Ca2Ni2H5 in #123 was studied in r²SCAN, where its shear modulus equals 52 GPa and its Young's modulus equals 130 GPa.
Within HSE06+D3, scheelite SrWO4 is found to have a volume of 14.3 Å³ per atom.
Within an optimally tuned hybrid (PBE-based), BaCu2GeSe4 in P3121 is found to have a tuned share of exact exchange at short range of 33.3 % and a spread of the Wannier function that it's tuned on of 2.64 Å².
A (011) slab of Ca2CdP2 in #36 was studied in r²SCAN (remark: may be polar), where its surface energy equals 0.88 J/m².
Within r2SCAN+D4, TaNbW2S8 in Pmm2 is found to have a volume of 19.0 Å³ per atom.
Within r2SCAN+U, a neutral Cr vacancy in Cr2O3 in R-3c (Cr-rich) is found to have a formation energy of 6.86 eV.
Within r2SCAN+U, Ca3Fe2Si4O14 in #14 is found to have a largest atomic moment of 3.87 μB, a magnetisation of 0.00 T and a lead of parallel spins over the best other order of -6 meV per magnetic atom.
Within r2SCAN+rVV10, a (10-14) slab of ordered Hg0.5Cd0.5Te in #160 is found to have a surface energy of 0.34 J/m².
Ag4TeS5 in I4/m was studied in r²SCAN, where its density equals 6.14 g/cm³, its energy above competing phases equals 55 meV/atom, its cohesive energy equals 2.88 eV/atom and its states at Fermi level equals 0.42 per eV per atom.
Within r²SCAN, a (10-10) slab of 6H-BaFeO3 in #194 is found to have a surface energy of 1.08 J/m².
Co5Si3 in #193 was studied in r²SCAN, where its shear modulus equals 88 GPa and its Young's modulus equals 229 GPa.
Pb3ZrTi2O9 in Pmm2 was studied in the study of doping limits (r2SCAN, against HSE06's band edges), where its n-type doping limit below the conduction-band bottom equals 0.94 eV and its p-type doping limit above the valence-band top equals 0.74 eV.
Within r²SCAN, wolframite-type MgWO4 is found to have a depth of the self-trapped electron's level of 1.25 eV, an electron self-trapping energy of 0.39 eV and a depth of the level of an electron self-trapped on W of 1.25 eV.
Within r2SCAN+U+rVV10, inverse spinel NiGa2O4 in #74 is found to have a calculated band gap of 2.04 eV. Experimentally, NiGa2O4 (alloy, Fd-3m) has a band gap of 3.8 eV (film, spectroscopic ellipsometry).
Within r2SCAN+U, FeAs3O9 in #9 is found to have a shear modulus of 34 GPa and a Young's modulus of 82 GPa.
CsFeF3 in C2/c was studied in r2SCAN+U, where its shear modulus equals 22 GPa and its Young's modulus equals 59 GPa.